According to GGA-PBE, the (112̄0) facet of TiTaC₂ (space group No. 166) (slab thickness = 6.2 Å) has a ⟨d_NN⟩ of 2.086 angstrom, a slab thickness between the outermost nuclei of 4.639 angstrom and a shortest interatomic distance of 2.051 angstrom. At the GGA-PBEsol level, Bi₄S₃Te₃ (space group No. 8) shows a hole effective mass (harmonic mean over directions) of 0.524 m0. At the PBE0@PBE level, the (110) surface of rock-salt RbBr (space group Fm-3m) (9.7 Å film) shows an ionization potential (IP) of 6.8 eV. At the revTPSS level, In2Ga3As4Sb (space group Cm) (remark: doubtful: so small a gap may close between the k-points) shows a calculated energy band gap of 0.1 eV. At the revTPSS level, Cs₂TeSe₂ (space group No. 36) shows a hole effective mass (harmonic mean over directions) of 1.713 m0. According to vdW-DF-C09, Ga₃Se₂S (space group No. 8) has a calculated smallest valence-to-conduction band gap at the same k-point of 0.976 eV. According to GGA-PBEsol, the Hg_Al defect in AuAlTe₂ (space group No. 160) (1 out of 7) has a density of states N(E) averaged over approximately E_F ± 0.4 eV of 0.181 states/eV per atom. According to GGA-PBEsol, a (001) film of strontium dihydride (ca. 14 Å thick) has a calculated energy band gap of 2.9 eV. At the PBE+D3(BJ) level, the neutral V_F defect in L-antimony(III) oxide fluoride (space group No. 62) (24-atom supercell) shows an average displacement of first-nearest-neighbor atoms away from the defect site of -0.366 angstrom and a maximum host-atom displacement Δr_max of 0.369 angstrom. At the PBE0@PBE level, the (101̄0) facet of wurtzite cadmium(II) telluride (slab thickness = 11.9 Å) shows an ionization potential (IP) of 6.1 eV. Experiment gives CdTe (F-43m) an ionisation energy of 5.8 eV. According to GGA-PBEsol, a (110) film of lithium zinc phosphide (around 8 angstroms thick, outermost lithium swapped out for mercury) has a ⟨d_NN⟩ of 2.467 angstrom, a separation of the outermost nuclei along the surface normal of 7.832 angstrom and a substituent–host nearest-neighbor distance in the film of 2.751 angstrom. At the GGA-PBE level, Hf₃TiN₄ (space group No. 221) shows a density of states N(E) averaged over approximately E_F ± 0.4 eV of 0.369 states/eV per atom. According to optB88-vdW, Cs₂TiBrCl₅ (space group No. 107) has a ΔH_f of -2.2 eV per atom. According to HSE06@PBE, a sheet of ZrNBr (space group Pmmn) (1 layer) has an ionization potential (IP) of 7.1 eV. According to PBEsol+D3(BJ), Al substituting for Sn in SnSSe (space group P21/m) (25% Al) has a calculated max. energy gap near E_F of 0.479 eV and a calculated HOMO-LUMO energy gap ΔE_HL of 0.000 eV. As measured, SnSSe (alloy, P-3m1) has a band gap of 1.59 eV (nanostructure, diffuse reflectance). At the DFT-LDA level, gallium orthoniobate (space group No. 12) shows a calculated energy band gap of 3.5 eV. According to r²SCAN+D3(BJ), YTaSe₆ (space group No. 6) has a density of states N(E) averaged over approximately E_F ± 0.4 eV of 0.244 states/eV per atom. At the GGA-PBEsol level, the neutral V_N defect (site 1 of 5) in Al₆N₅P (space group No. 156) (36-site supercell, all Δμ = 0 relative to the elemental phases) shows a formation energy E_f of 5.3 eV. At the SevenNet-l3i5 (machine-learned potential) level, IrCo₂Pt (space group No. 119) shows a C44 of 142.8 GPa and a ν (Hill average) of 0.364. According to DFT-LDA, Ge2SiN4 (space group P21/m) has a shortest interatomic distance of 1.723 angstrom. According to WC, the (001) surface of Fe2CoPt (space group Cmcm) (8.1 Å film) has a density of states N(E) averaged over approximately E_F ± 0.2 eV of 0.761 states/eV per atom, a spin polarisation of the electronic states near the Fermi level of -55.33 % and a maximum local spin moment of 3.118 μ_B. At the GGA-PBEsol level, AgI (space group Fm-3m) shows an a-axis length of 5.985 angstrom, a density of 7.275 g/cm3, a ⟨d_NN⟩ of 2.992 angstrom and a shortest interatomic distance of 2.992 angstrom. Measurements on AgI (cubic) find a density of 5.67 g/cm³. According to AM05, hexagonal barium cobaltate has a density of states N(E) averaged over approximately E_F ± 0.4 eV of 0.457 states/eV per atom, a spin polarisation of the electronic states near the Fermi level of -67.45 % and a maximum local spin moment of 0.775 μ_B. When it is measured, the ordered moment is 0.53 μB (hexagonal, chains of face-sharing CoO6 octahedra, for Co, neutron powder diffraction). According to r²SCAN, zinc-blende gallium bismide has a density of states N(E) averaged over approximately E_F ± 0.4 eV of 0.079 states/eV per atom. According to GGA-PBE, the neutral V_O defect (next to 3 Nb) in ζ-diniobium pentoxide (28-atom supercell) has an average displacement of first-nearest-neighbor atoms away from the defect site of 0.048 angstrom and a maximum host-atom displacement Δr_max of 0.211 angstrom. According to PET-MAD-S 1.6+D3(BJ) (machine-learned potential), the neutral In_Ga defect in InGaS₂ (space group No. 160) (28-site supercell, all Δμ = 0 relative to the elemental phases) has a formation energy E_f of 0.0 eV. At the PET-MAD-S 1.6 (machine-learned potential) level, the (001) facet of bcc indium metal (slab thickness = 9.5 Å) shows a γ_surf of 0.5 J m-2. In experiments on In (I4/mmm), the mean surface energy is 0.63 J/m² (generally measured just below the melting point). At the MACE-MPA-0 (machine-learned potential) level, HfTi₂Nb₃CN₅ (space group No. 8) shows a volume of 11 A^3/atom. According to PBE+D3, a sheet of InSb₃Te₆ (remark: doubtful) has an electron affinity (EA) of 4.6 eV. At the GGA-PBE level, the (100) facet of TiWTe₈ (space group No. 89) (slab thickness = 19.3 Å) shows a calculated energy band gap of 0.0 eV. At the r²SCAN level, the neutral As_Bi defect in BiInAsSb (space group No. 160) (28-site supercell, all Δμ = 0 relative to the elemental phases) shows a formation energy E_f of -0.2 eV. According to r²SCAN, a sheet of MgGeBr₆ (space group No. 146) (2-layer-thick film) (remark: doubtful) has a hole effective mass (harmonic mean over directions) of 0.996 m0.